Computed values

crystal, symmetry, system, theory, remark, result, expt.
Au4Ag (001) surface, C2/m, 12.3 Å thick, PBE, doubtful: it includes the strain energy of another functional's geometry, surface energy σ 0.82 J/m^2, -
ScSb3Se2Te4, -, freestanding sheet, LDA, doubtful, VBM depth below vacuum 4.90 eV, -
HfPtSe2Te2, P3m1, "neutral platinum vacancy (VPt), 24-atom supercell", r2SCAN+rVV10, -, mean density of states in a window of roughly ±0.4 eV centred on EF 0.437 states/eV per atom, -
WNbS2Se2, P3m1, "substitutional bismuth impurity at the selenium site (BiSe) (next to 3 Nb), doped with 12.5% bismuth", PBE+D3(BJ), -, mean density of states in a window of roughly ±0.4 eV centred on EF 0.299 states/eV per atom, -
Ni2SiGe (110) surface, Pmc2_1, 8.7 Å thick, PET-OMat-S (machine-learned potential), -, surface energy σ 1.22 J/m^2, -
diamond-cubic Ge (111) surface, -, H-terminated 16.6 Å slab, r²SCAN, -, VBM depth below vacuum 4.53 eV, -
TiTaSi4, F222, -, PET-MAD-S 1.6 (machine-learned potential), -, formation energy -0.51 eV per atom, -
ScCd3, P6_3/mmc, -, optB86b-vdW, doubtful: it includes the strain energy of another functional's geometry, formation energy -0.25 eV per atom, -
MgCo6Si4Ge2, P3m1, -, PET-OMat-S (machine-learned potential), -, compression modulus 171 GPa, -
sphalerite-type CdTe, -, -, PBE, -, longitudinal wave speed cL in a polycrystal 3.166 km/s; polycrystalline shear wave velocity 1.496 km/s; ΘD (elastic) 151.2 K, "longitudinal speed of sound = 3.35 km/s (zincblende), transverse speed of sound = 1.7 km/s (zincblende, 300 K), Debye temperature = 162 K (cubic, 300 K)"
CuAl4 (001) surface, Immm, 14.0 Å thick, RPBE+D3, -, workfunction 3.88 eV, -
θ-Al2O3, C2/m, "(100) surface, 11.6 Å film", PW91, -, VBM depth below vacuum 7.12 eV, -
AlNi, P4/mmm, -, MACE-MPA-0 (machine-learned potential), -, arithmetic mean of the Voigt and Reuss shear moduli 70.02 GPa; E_VRH 184.8 GPa; Voigt-Reuss-Hill Poisson ratio ν_VRH 0.320; longitudinal wave speed cL in a polycrystal 6.678 km/s; polycrystalline shear wave velocity 3.437 km/s; ΘD (elastic) 500.5 K, "AlNi (Pm-3m): shear modulus = 71.5 GPa (polycrystal, 295 K), Poisson's ratio = 0.313 (polycrystal, 295 K); AlNi (Pm-3m): Young's modulus = 188 GPa (polycrystal, 298 K)"
LiInF4, Pbcn, "(010) surface, 11.7 Å film", PBEsol, -, electron affinity χ 6.11 eV, -
HfSn2, P6222, "(0001) surface, 10.1 Å film", PET-MAD-S 1.6 (machine-learned potential), -, surface energy σ 1.31 J/m^2, -
Mg2SnSiN4 (100) surface, I-4, 11.8 Å thick, PBE+D3, doubtful: it includes the strain energy of another functional's geometry, surface energy σ 3.09 J/m^2, -
C1b NiMnSb, -, "neutral antimony vacancy (VSb), pure-element reservoirs, 24-atom supercell", LDA, doubtful: it includes the strain energy of another functional's geometry, E_f 4.38 eV, -
WMo2, C2/m, "substitutional lead impurity at the molybdenum site (PbMo) (next to 4 Mo and 4 W), 1 in every 24 substituted", PBEsol, -, lattice parameter along the a axis 9.454 Å; lattice constant b 4.456 Å; lattice constant c 5.456 Å; average distance from the dopant site to its 8 nearest neighbors 2.812 Å; atomic volume change ΔΩ/Ω0 1.194 %, -
Cd3F2Br2Cl2, Fmmm, -, r²SCAN, -, calculated E_gap 2.95 eV, -
HfZrW2O10, P1, -, LDA, -, "E_mix (ref. ZrWO5 and HfWO5, both Cc) 0.211 meV/atom", -
orthorhombic ZnGeN2, Pna21, "(010) surface, 16.2 Å film", HSE06@PBE, -, calculated lowest direct band-gap energy E_dir 2.839 eV, "bulk ZnGeN2 (beta-NaFeO2-type orthorhombic, Pna21): band gap = 3.4 eV (powder, UV-vis diffuse reflectance)"
Y2O3 (0001) surface, R-3c, 7.6 Å thick, LDA, -, VBM depth below vacuum 4.37 eV, -
AlRhTa2O8, Imm2, -, PBEsol, doubtful, total (electronic + ionic) dielectric constant 26.4, -
face-centered cubic Cu (001) surface, -, 9.1 Å thick, SevenNet-0 (machine-learned potential), -, surface energy σ 1.49 J/m^2, Cu (Fm-3m): mean surface energy = 1.65 J/m²
Ga2TeSe, P-6m2, -, r2SCAN+D3(BJ), -, calculated widest gap in the density of states around EF 0.547 eV; calculated occupied-unoccupied gap 0.547 eV, "GaTe0.5Se0.5 (alloy, monoclinic, C2/m): band gap = 1.8 eV (nanostructure, photoluminescence)"
Mg2ZnO3, C2/m, -, SCAN, -, calculated E_gap 3.42 eV, -
Ta2W, P4/mmm, "neutral tungsten on the tantalum site (WTa) (next to 8 Ta), 24-atom supercell", PBE, -, mean density of states in a window of roughly ±0.4 eV centred on EF 0.880 states/eV per atom, -
fcc La, Fm-3m, "neutral interstitial oxygen atom (O(i)), pure-element reservoirs, 36-atom supercell", MACE-MPA-0 (machine-learned potential), -, E_f -5.92 eV, -
Na2O, Fm-3m, "(111) surface, 19.2 Å film", PBE, -, electron affinity χ 1.02 eV, -
zincblende ZnSe (110) surface, -, 9.8 Å thick, LDA, -, VBM depth below vacuum 5.79 eV, "ionisation energy = 6.82 eV ((110) face, photothreshold)"
NiIn2 (101) surface, I4/mcm, 6.3 Å thick, SevenNet-l3i5 (machine-learned potential), -, surface energy σ 0.57 J/m^2, -
A-type Sc2O3 (0001) surface, -, 5.5 Å thick, HSE06, -, electron affinity χ 2.49 eV, -